Computed values

DFT-PBEsol run on rock-salt HfN finished: volume per atom = 11.4 Å³ per atom [experiment: volume = 11.53 Å³/atom (diffraction)]
DFT-r2SCAN run on monoclinic Bi2O2(SO4) in C2/c, No. 15 finished: volume per atom = 13.1 Å³ per atom